1. RhSn<sub>2</sub> (space group Fm-3m): DFT-LDA calculated energy gap 0.0 eV; vs expt.: RhSn2 (C16, I4/mcm): band gap = 0 eV (a metal, no gap)
2. LaSc6GaN8 (space group C2/m): DFT (PBEsol) heat of formation -1.6 eV/atom
3. TaSbRh<sub>6</sub> (space group P4/mmm), -1.2% uniaxial strain along [110]: MACE-MPA-0 (machine-learned potential) volume 15 Å³/atom
4. Hf<sub>2</sub>WSi<sub>3</sub>C<sub>6</sub> (space group P3m1): PET-OMat-S (machine-learned potential) heat of formation 0.0 eV/atom
5. MgCdSnPbS<sub>4</sub> (space group I-4): LMBJ hole conductivity effective mass (directional harmonic mean) 0.964 m0
6. Ag<sub>2</sub>MnCl<sub>4</sub> (space group I-4): DFT (r2SCAN) volume 26 Å³/atom
7. CuV<sub>3</sub>O<sub>8</sub> (space group C2/m): TASK (remark: doubtful: the result may have an error that comes from the set-up or the analysis) net magnetization 0.1 μ_B/atom
8. KLiCrO<sub>4</sub> (space group I-4), +2% biaxial strain in the (001) plane: HSE03 calculated E<sub>g</sub> (direct) 4.395 eV
9. InBNP (space group C2/m): MGGAC (remark: doubtful) conduction-band effective mass 0.56 m0
10. CaTi2O5 (space group P-1), on the lattice of CaGe2O5: hybrid DFT (HSE06) conduction-band effective mass 1.20 m0
11. MoFe<sub>3</sub>B<sub>4</sub> (space group Cc): MACE-MPA-0 (machine-learned potential) volume 9 Å³/atom
12. TiAu<sub>3</sub> (space group Pmmn): DFT-LDA (remark: doubtful: it includes the strain energy of another functional's geometry) heat of formation -0.4 eV/atom
13. YScSe<sub>2</sub>O<sub>6</sub>F<sub>2</sub> (space group Pm), +1.6% biaxial strain in the (010) plane: DFT (r2SCAN) volume 16 Å³/atom
14. Sr<sub>2</sub>ZrPdO<sub>6</sub> (space group Fm-3m): hybrid DFT (HSE06) mass density 6.037 g/cm³, average nearest-neighbor distance 2.146 angstrom, a 8.020 angstrom, average distance from the Sr site to its 12 nearest neighbors 2.836 angstrom
15. Ta<sub>2</sub>IrAl<sub>3</sub> (space group P6<sub>3</sub>/mmc), at 8 GPa: DFT (r2SCAN) near-Fermi-level density of states (DOS, window half-width ≈ 0.4 eV) 0.473 states/eV per atom
16. BaLi4As2 (space group R-3m), on the lattice of BaLi4Sb2: r²SCAN+rVV10 hole conductivity effective mass (directional harmonic mean) 0.380 m0
17. Ag<sub>2</sub>MnSeO<sub>6</sub> (space group R3), on the lattice of Ag2MnTeO6: DFT (r2SCAN) strong optical absorption onset E<sub>onset</sub> at 10 μm⁻¹ 1.673 eV, optical reflectivity at a wavelength of 589 nm 29.69 %, real refractive index (589 nm) 2.936, 589 nm extinction coefficient 1.100, real refractive index (193 nm) 1.671, 193 nm extinction coefficient 0.846
18. YTaN<sub>2</sub>O (space group P4mm), at 10 GPa: hybrid DFT (HSE06) a 3.926 angstrom, unit-cell edge length c 4.083 angstrom, mass density 8.280 g/cm³, average nearest-neighbor distance 2.007 angstrom, minimum first-shell distance around O 1.859 angstrom, maximum distance from O to its first-shell neighbors 1.859 angstrom
19. WNb<sub>2</sub>O<sub>6</sub> (space group C222): MACE-MPA-0 (machine-learned potential) G<sub>VRH</sub> 18.70 GPa, VRH-averaged elastic modulus E 47.80 GPa, Hill-averaged Poisson ratio 0.278, longitudinal wave velocity of the polycrystalline aggregate 3.809 km s⁻¹, S-wave velocity of the polycrystalline material 2.113 km s⁻¹, θ<sub>D</sub>^el 256.0 K
20. VZnGa<sub>2</sub> (space group I-4m2): DFT (PBEsol) (remark: without LO-TO splitting) highest optical phonon frequency at Γ 281 1/cm
21. LaCu<sub>2</sub>BiO<sub>2</sub>S<sub>2</sub> (space group Cmm2): hybrid DFT (HSE06) calculated E<sub>g</sub> (direct) 2.275 eV, median optical transition energy E<sub>med</sub> 6.517 eV
22. Ti<sub>2</sub>TaSiGe<sub>5</sub> (space group C2): DFT (PBEsol) near-Fermi-level density of states (DOS, window half-width ≈ 0.2 eV) 0.322 states/eV per atom
23. Cd<sub>2</sub>SeTe, two-dimensional structure: DFT-LDA WF 5.3 eV
24. KRhBr<sub>6</sub> (space group R-3): DFT (r2SCAN) (remark: doubtful: a missing or small moment may come from starting with too little spin, or none) near-Fermi-level density of states (DOS, window half-width ≈ 0.2 eV) 1.059 states/eV per atom
25. Pd<sub>2</sub>AlSn (space group P2<sub>1</sub>/c), -0.8% uniaxial strain along [001]: DFT (r2SCAN) volume 17 Å³/atom
26. ThCu<sub>2</sub>Sb<sub>2</sub> (space group P-3m1), +1.5% biaxial strain in the (0001) plane: hybrid DFT (HSE06) near-Fermi-level density of states (DOS, window half-width ≈ 0.2 eV) 0.069 states/eV per atom
27. Ag<sub>2</sub>MgI<sub>4</sub> (space group Cmmm): rMGGAC conduction-band effective mass 0.30 m0
28. La2Ni2SnSiAs2 (space group P4mm), -0.5% biaxial strain in the (001) plane: HISS+SOC near-Fermi-level density of states (DOS, window half-width ≈ 0.2 eV) 0.400 states/eV per atom
29. KNa<sub>5</sub>As<sub>2</sub> (space group Immm): DFT (PBEsol) heat of formation -0.3 eV/atom
30. Mg<sub>2</sub>CdHg<sub>3</sub>O<sub>6</sub> (space group C2/m): DFT (r2SCAN) S-wave velocity of the polycrystalline material 1.678 km s⁻¹, θ<sub>D</sub>^el 232.8 K
31. Ni<sub>2</sub>CuPb (space group Fm-3m): hybrid DFT (HSE06) heat of formation 0.1 eV/atom
32. MgZnO<sub>2</sub> (space group I-42d), -0.75% biaxial strain in the (001) plane: GW (G0W0@PBE) calculated energy gap 3.8 eV; vs expt.: MgZnO2 (alloy, P63mc): band gap = 4.5 eV (film)